DFT results

[r2SCAN+rVV10] HfTaTeSSe₂ in Pm, #6, (2,2) superlattice: density = 7.805 g cm⁻³, average nearest-neighbor distance = 2.605 Å, lattice constant a = 6.287 Å, lattice parameter b = 3.620 Å, unit cell dimension c = 25.32 Å, angle β between the conventional lattice vectors a and c = 90.05 degrees
[r²SCAN] VWIr₄ in P2/m, #10, (1,1) superlattice: density = 19.48 g cm⁻³, average nearest-neighbor distance = 2.653 Å, lattice constant a = 6.516 Å, lattice parameter b = 2.742 Å, unit cell dimension c = 9.898 Å, angle β between the conventional lattice vectors a and c = 104.6 degrees
[HSE] RbKBa₂P₂ in P4̄m2, #115, (2,2) superlattice: density = 3.346 g cm⁻³, average nearest-neighbor distance = 3.328 Å, lattice constant a = 5.449 Å, unit cell dimension c = 15.41 Å, mean interatomic distance between potassium and its 4 nearest neighbouring atoms = 3.318 Å, mean interatomic distance between rubidium and its 4 nearest neighbouring atoms = 3.356 Å
[r²SCAN] Y₁₀CP in R3̄m, #166, (2,2) superlattice: density = 4.334 g cm⁻³, average nearest-neighbor distance = 3.102 Å, lattice constant a = 3.680 Å, unit cell dimension c = 182.7 Å, mean interatomic distance between phosphorus and its 6 nearest neighbouring atoms = 2.706 Å, mean interatomic distance between carbon and its 6 nearest neighbouring atoms = 2.509 Å
[r²SCAN] Ta₂RhCu₅ in Amm2, #38: density = 12.08 g cm⁻³, average nearest-neighbor distance = 2.552 Å, lattice constant a = 4.287 Å, lattice parameter b = 5.406 Å, unit cell dimension c = 9.282 Å, mean interatomic distance between tantalum and its 12 nearest neighbouring atoms = 2.685 Å
[r²SCAN] Hf4Co2NiPd in Pmm2, 2 + 2 superlattice: density = 12.68 g cm⁻³, average nearest-neighbor distance = 2.617 Å, lattice constant a = 3.226 Å, lattice parameter b = 4.148 Å, unit cell dimension c = 19.51 Å, mean interatomic distance between nickel and its 9 nearest neighbouring atoms = 2.655 Å
[r²SCAN] Ni₃Pd₃Sn₂ in Pmm2, #25, (1,1) superlattice: density = 10.51 g cm⁻³, average nearest-neighbor distance = 2.677 Å, lattice constant a = 4.398 Å, lattice parameter b = 5.606 Å, unit cell dimension c = 4.698 Å, mean interatomic distance between nickel and its 12 nearest neighbouring atoms = 2.731 Å
[r²SCAN] ZrScAl in P3m1, #156, (2,2) superlattice: density = 4.332 g cm⁻³, average nearest-neighbor distance = 2.862 Å, lattice constant a = 4.894 Å, unit cell dimension c = 6.030 Å, mean interatomic distance between scandium and its 11 nearest neighbouring atoms = 3.121 Å, mean interatomic distance between zirconium and its 11 nearest neighbouring atoms = 3.105 Å
[GGA-PBEsol] LaZrMn4 in Pmma, 2 + 2 superlattice: density = 8.252 g cm⁻³, average nearest-neighbor distance = 2.529 Å, lattice constant a = 5.162 Å, lattice parameter b = 4.847 Å, unit cell dimension c = 7.235 Å, mean interatomic distance between zirconium and its 16 nearest neighbouring atoms = 2.947 Å
[HSE] BeHgSiGeAs₄ in I4̄, #82, (1,1) superlattice: density = 5.811 g cm⁻³, average nearest-neighbor distance = 2.357 Å, lattice constant a = 5.621 Å, unit cell dimension c = 11.04 Å, mean interatomic distance between silicon and its 4 nearest neighbouring atoms = 2.357 Å, mean interatomic distance between germanium and its 4 nearest neighbouring atoms = 2.462 Å
[r²SCAN] BaAu₂Al₂ in P4/nmm, #129: density = 8.573 g cm⁻³, average nearest-neighbor distance = 2.822 Å, lattice constant a = 4.617 Å, unit cell dimension c = 10.63 Å, mean interatomic distance between aluminum and its 4 nearest neighbouring atoms = 2.649 Å
[r²SCAN] SnGeO4 in Cmmm: density = 6.593 g cm⁻³, average nearest-neighbor distance = 1.924 Å, lattice constant a = 6.437 Å, lattice parameter b = 6.551 Å, unit cell dimension c = 3.050 Å, mean interatomic distance between germanium and its 6 nearest neighbouring atoms = 1.920 Å
[r²SCAN] AgAuAl₂ in P1̄, #2, (2,2) superlattice: density = 8.800 g cm⁻³, average nearest-neighbor distance = 2.620 Å, lattice constant a = 6.310 Å, lattice parameter b = 6.544 Å, unit cell dimension c = 6.574 Å, mean interatomic distance between gold and its 6 nearest neighbouring atoms = 2.668 Å
[r²SCAN] ZrSi2 in Cmcm: density = 4.870 g cm⁻³, average nearest-neighbor distance = 2.570 Å, lattice constant a = 3.688 Å, lattice parameter b = 14.87 Å, unit cell dimension c = 3.665 Å, mean interatomic distance between zirconium and its 10 nearest neighbouring atoms = 2.814 Å [measured: density = 4880 kg/m³ (orthorhombic), a = 3.697, b = 14.74, c = 3.666 Å (powder, Debye-Scherrer X-ray diffraction, on the paper's own axes)]
[r²SCAN] Cr₂Ir₂CoNi in P1̄, #2, (2,2) superlattice: density = 14.06 g cm⁻³, average nearest-neighbor distance = 2.496 Å, lattice constant a = 4.456 Å, lattice parameter b = 4.478 Å, unit cell dimension c = 8.266 Å, mean interatomic distance between nickel and its 12 nearest neighbouring atoms = 2.565 Å
[r²SCAN] W3Au in Pm-3n: density = 19.39 g cm⁻³, average nearest-neighbor distance = 2.596 Å, lattice constant a = 5.042 Å, mean interatomic distance between tungsten and its 14 nearest neighbouring atoms = 2.930 Å